compound & space group & case & theory & remark & result & experimental value \\
\hline
(100)-oriented tetragonal Ga$_{3}$AsSb$_{2}$ surface & I-4m2 & 6.3 Å film & DFT (PBEsol) & - & average nearest-neighbor distance ⟨d$_{NN}$⟩ 2.555 Å; height difference between the highest and lowest nuclei in the film 4.858 Å; shortest interatomic contact 2.449 Å & - \\
(111)-oriented cubic Ir$_{2}$P surface & Fm-3m & 9.7 Å film & DFT (PBE) & - & E$_{vac}$ − E$_{F}$ 5.0 eV & - \\
(001)-oriented tetragonal AlAg surface & I4$_{1}$/amd & 8.4 Å film & r2SCAN meta-GGA & doubtful: it includes the strain energy of another functional's geometry & surface energy σ 1.1 J m-2 & - \\
melilite-type ZnBa$_{2}$Ge$_{2}$O$_{7}$ & - & - & r2SCAN meta-GGA & - & cell parameter a 8.373 Å; lattice parameter c 5.572 Å & - \\
Mo & Im-3m & (110) surface, 17.9 Å film & DFT (PBE) & - & E$_{vac}$ − E$_{F}$ 4.5 eV & work function = 4.95 eV ((110) face) \\
Sn2Si3C4Ge & R3m & - & DFT (PBEsol) & - & DOS within ~0.2 eV of E$_{F}$ 0.112 states/eV per atom & - \\
(10-10)-oriented trigonal Ti$_{3}$CN$_{2}$ surface & P-3m1 & 5.2 Å film & r2SCAN meta-GGA & - & DOS within ~0.2 eV of E$_{F}$ 0.442 states/eV per atom & - \\
TiNbRu2 & P4/mmm & (110) surface, 6.5 Å film & DFT (PBEsol) & - & E$_{vac}$ − E$_{F}$ 4.6 eV & - \\
(010)-oriented monoclinic Be$_{4}$Mg$_{2}$P$_{3}$N surface & Cm & 5.3 Å film & HSE06@PBE & - & calculated min. direct gap 1.520 eV & - \\
(110)-oriented cubic Rh surface & Fm-3m & 13.4 Å film & DFT-LDA & - & DOS within ~0.2 eV of E$_{F}$ 1.501 states/eV per atom & - \\
(100)-oriented monoclinic Pt$_{3}$Se$_{4}$Te$_{2}$ surface & C2/m & 13.4 Å film & DFT (PBE) & - & E$_{vac}$ − E$_{F}$ 5.3 eV & - \\
trigonal ZnCd$_{7}$Se$_{8}$ & P3m1 & mercury replacing cadmium (Hg$_{\mathrm{Cd}}$) (site 5 of 7), 1 in 21 & HSE06@PBE & - & calculated largest spacing between adjacent energy levels near the Fermi level 1.353 eV; calculated energy separation between the highest filled and lowest empty states 1.353 eV & - \\